First-principles data

NiWO4 in P2/c, +3% uniaxial strain along [100]
functional: SevenNet-l3i5 (machine-learned potential)
remark: not the ground state
volume: 11 Å³ per atom
measured: unstrained NiWO4 (P2/c): volume = 10.65 Å³/atom (diffraction)